Computed values

Compound	Space group	System	Theory	Remark	Result	experiment
half-Heusler TiIrAs	F-43m	-	DD-r²SCANH	-	calculated smallest direct gap 1.537 eV	-
HfTi$_2$N$_2$	C2/m, monoclinic	-	HSE06	-	V/N 12.2 Å^3/atom	-
Bi$_3$AsO$_4$F$_4$	P1, triclinic	-	HSE06+D3(BJ)	-	calculated smallest direct gap 4.614 eV	-
AlB$_4$N$_5$	I-4, tetragonal	-	PBEsol	-	V/N 6.7 Å^3/atom	-
TiNb$_2$Mn$_3$	P4/mmm, tetragonal	+1% [100] uniaxial strain	PBEsol	without LO-TO splitting	maximum zone-center phonon frequency (no LO-TO splitting) 329 1/cm	-
YRhIn$_2$	Cmcm, orthorhombic	(100)-plane biaxial strain: -0.8%	CHGNet 0.3.0 (machine-learned potential)	without LO-TO splitting	maximum zone-center phonon frequency (no LO-TO splitting) 127 1/cm	-
fluorite-type SiO$_2$	-	-	PBEsol+D3	-	V/N 7.9 Å^3/atom	SiO2 (P3221): volume = 13.03 Å³/atom (diffraction)
Al3As2Sb	I-4m2	at 6 GPa	HSEsol	-	calculated electronic band gap 1.53 eV	-